We ran hybrid DFT (HSE06) on Nb3VAs4Te4 (C2) (external pressure of 6 GPa) and found that its calculated band gap is 0.00 eV.
We ran SCAN on BaBi2ZrO6 (R3) and found that its calculated band gap is 3.32 eV.
We ran r2SCAN+D3(BJ) on SnPt2Se6 (C2/m) and found that its calculated band gap is 0.66 eV.
When NbSnS4 (Pmmn) is calculated with r2SCAN+D3(BJ), the calculated band gap is 0.00 eV.
We ran DFT (LDA) on TlVS2O8 (C2/m) and found that its calculated band gap is 0.00 eV.
We ran r2SCAN+D3(BJ) on BaIn2O4 (R-3m) (+1.8% shear deformation between [1-100] and [11-20]) and found that its calculated band gap is 1.38 eV. As measured, unstrained BaIn2O4 (monoclinic, P21/c) has a band gap of 2.8 eV (powder, diffuse reflectance).
We ran r2SCAN+D3(BJ) on WCl3Br (C2/m) (external pressure of 1 GPa) and found that its calculated band gap is 0.29 eV.
We ran rev-vdW-DF2 on HfPtS3Te (P3m1) (lattice fixed to that of HfSnS3Te) and found that its calculated band gap is 0.32 eV.
We ran r2SCAN+D3(BJ) on Zr4Te5S3 (Cm) and found that its calculated band gap is 0.00 eV.
We ran DFT-PBEsol on Fe3Al2Si (P-3m1) (-1% (0001) biaxial strain) and found that its calculated band gap is 0.00 eV.
When Au2CuIn (P4/mmm) is calculated with r2SCAN+SOC, the calculated band gap is 0.00 eV.
When CaZnCdWO6 (R3) is calculated with B3PW91, the calculated band gap is 4.68 eV.
When Ni2AuCuIn2 (P3m1) is calculated with vdW-DF, the calculated band gap is 0.00 eV.
When Zn2SnGeN4 (Pmn21) (+2.25% biaxial strain in the (010) plane) is calculated with DFT-PBEsol, the calculated band gap is 0.49 eV.
We ran WC on PbTe2 (I4/mcm) and found that its calculated band gap is 0.00 eV.
We ran MS-B86bl on WTiSi2C4 (P3m1) (P3m1-type order, 20% pairs of dissimilar atoms) and found that its calculated band gap is 0.00 eV.